Calculated properties

- tetragonal CoGa$_{2}$ (P4/mmm): r²SCAN atomic volume 14.6 A^3/atom
- trigonal N$_{2}$O$_{7}$Pt (P312): r²SCAN+rVV10 atomic volume 12.3 A^3/atom
- monoclinic IrPtSbSiSn (Pc), ISPIN = 1: r²SCAN+rVV10 atomic volume 19.6 A^3/atom
- Cu5V2O10 (P21/c): r²SCAN+U atomic volume 11.6 A^3/atom; vs measured: volume 11.50 Å³/atom (diffraction)
- orthorhombic BiCaFeO$_{4}$ (Pbca): r²SCAN+U atomic volume 15.9 A^3/atom
- triclinic NbS$_{5}$Y$_{2}$ (P1): r²SCAN+rVV10 atomic volume 19.8 A^3/atom
- monoclinic HfLaO$_{5}$Sc (C2/m): r²SCAN atomic volume 13.8 A^3/atom
- monoclinic Cu$_{2}$O$_{3}$Zn$_{2}$ (P2): r²SCAN atomic volume 12.2 A^3/atom
- triclinic Cu$_{2}$Ga$_{2}$Se$_{5}$Ta (P1): r²SCAN+rVV10 atomic volume 21.2 A^3/atom
- LiMg2AlTe4 (I-42m): r²SCAN+rVV10 atomic volume 31.6 A^3/atom
- orthorhombic B$_{4}$CrTi (Immm): r²SCAN atomic volume 8.2 A^3/atom
- Pt2Rh3O7 (P3): r²SCAN atomic volume 11.2 A^3/atom
- monoclinic Mo$_{2}$S$_{5}$ (Cm): r²SCAN+rVV10 atomic volume 20.6 A^3/atom
- monoclinic FeIn$_{4}$Si$_{5}$ (C2/m): r²SCAN atomic volume 20.9 A^3/atom
- monoclinic Cu$_{2}$Mg$_{2}$O$_{3}$ (Pm): r²SCAN atomic volume 10.0 A^3/atom
- orthorhombic CoGaO$_{4}$V (Imma): r²SCAN+U atomic volume 10.6 A^3/atom
- triclinic Cu$_{2}$OsTeTi$_{8}$ (P-1): HSE06+D3 atomic volume 15.1 A^3/atom
- triclinic Al$_{3}$NbO$_{6}$ (P-1): r²SCAN atomic volume 9.4 A^3/atom
- orthorhombic GeMn$_{2}$Se$_{6}$Ta (Pnma): r²SCAN+rVV10 atomic volume 22.6 A^3/atom
- monoclinic Co$_{3}$N$_{4}$Ti$_{2}$Y (C2/m): r²SCAN atomic volume 11.1 A^3/atom
- Ba3SrMg4F16 (Cm): r²SCAN atomic volume 14.2 A^3/atom
- tetragonal GaMoO$_{4}$Zn (P4$_{3}$22): r²SCAN atomic volume 10.8 A^3/atom
- Gd4O5 (P-3m1): r²SCAN atomic volume 15.9 A^3/atom
- Ba2Sc2Te5 (C2/m): r²SCAN atomic volume 36.3 A^3/atom